DFT (r2SCAN) run on Co1 La2 Si3 (space group P6/mmm) finished: ΔEf = -0.74 eV atom⁻¹
DFT (r2SCAN) run on Ag1 Cu2 La1 (space group R-3m) finished: ΔEf = -0.13 eV atom⁻¹
DFT (r2SCAN) run on Ge6 Os7 Sc4 (space group Im-3m) finished: ΔEf = -0.48 eV atom⁻¹
DFT (r2SCAN) run on Au1 Pt2 Zr1 (space group I-4m2) finished: ΔEf = -0.88 eV atom⁻¹
DFT (r2SCAN) run on Au1 La2 Pd4 Sb3 (space group P-4m2) finished: ΔEf = -0.91 eV atom⁻¹
DFT (r2SCAN) run on Au2 Ni1 Rh1 (space group P4mm) finished: ΔEf = 0.07 eV atom⁻¹
DFT (r2SCAN) run on ZrAgInSn (space group Pmmm) finished: ΔEf = -0.28 eV atom⁻¹
r2SCAN+U+rVV10 run on MnTcCl6 (space group C2) finished: ΔEf = -1.24 eV atom⁻¹
r2SCAN+U run on Li2Cr5(PO4)4 (space group P-1) finished: ΔEf = -2.33 eV atom⁻¹
DFT (r2SCAN) run on ScIn2CrS6 (space group R3) finished: ΔEf = -1.14 eV atom⁻¹
DFT (r2SCAN) run on Ca1 Ge2 Rh3 (space group P6/mmm) finished: ΔEf = -0.76 eV atom⁻¹
r2SCAN+rVV10 run on Br6 Cd1 U1 (space group C2/m) finished: ΔEf = -1.34 eV atom⁻¹
DFT (r2SCAN) run on NiRu2PtAl4 (space group R-3m) finished: ΔEf = -0.85 eV atom⁻¹
r2SCAN+rVV10 run on C14H15N5S2 (space group P-1) finished: ΔEf = 0.02 eV atom⁻¹
DFT (r2SCAN) run on Ca2 N3 Ta1 (space group Cmc21) finished: ΔEf = -1.43 eV atom⁻¹
DFT (r2SCAN) run on CaYAgGe (space group F-43m) finished: ΔEf = -0.57 eV atom⁻¹
DFT (r2SCAN) run on Pt4 Sb3 Sr2 Zn1 (space group P-4m2) finished: ΔEf = -0.86 eV atom⁻¹
r2SCAN+rVV10 run on Cs1 K1 Se4 W1 (space group P21/m) finished: ΔEf = -1.00 eV atom⁻¹
DFT (r2SCAN) run on UNi4Zn (space group F-43m) finished: ΔEf = -0.26 eV atom⁻¹
DFT (r2SCAN) run on B1 Co1 Fe3 Y1 (space group P6/mmm) finished: ΔEf = -0.17 eV atom⁻¹
r2SCAN+rVV10 run on Br5 Ca1 Ge1 Rb1 (space group C2/c) finished: ΔEf = -1.54 eV atom⁻¹
DFT (r2SCAN) run on Ga1 Ni1 Y1 (space group P63/mmc) finished: ΔEf = -0.62 eV atom⁻¹
DFT (r2SCAN) run on Y4GaCTe (space group Cmcm) finished: ΔEf = -0.80 eV atom⁻¹
DFT (r2SCAN) run on Hf6Cu7Zn16 (space group Fm-3m) finished: ΔEf = -0.24 eV atom⁻¹
r2SCAN+rVV10 run on ordered GaSb0.75As0.25 (space group I-42m) finished: ΔEf = -0.25 eV atom⁻¹
DFT (r2SCAN) run on Nb6 V1 W1 (space group Amm2) finished: ΔEf = 0.01 eV atom⁻¹
DFT (r2SCAN) run on Ca2 Nb2 O7 (space group P-1) finished: ΔEf = -3.14 eV atom⁻¹ [experiment: Ca2 Nb2 O7 (P21): formation enthalpy -3346 kJ/mol (298.15 K)]
r2SCAN+rVV10 run on ordered RbSe0.5S1.5 (space group C2/c) finished: ΔEf = -0.78 eV atom⁻¹
r2SCAN+U run on F6 Na1 Ni1 Tl1 (space group P-31c) finished: ΔEf = -2.33 eV atom⁻¹
DFT (r2SCAN) run on O2 Sr1 (space group Immm) finished: ΔEf = -2.08 eV atom⁻¹ [experiment: O2 Sr1 (I4/mmm): formation enthalpy -153.6 kcal/mol (298 K)]
DFT (r2SCAN) run on Dy2 K3 O6 Pr1 (space group C2/m) finished: ΔEf = -2.94 eV atom⁻¹
DFT (r2SCAN) run on C1 Cl1 N2 Sm1 (space group P21/m) finished: ΔEf = -1.40 eV atom⁻¹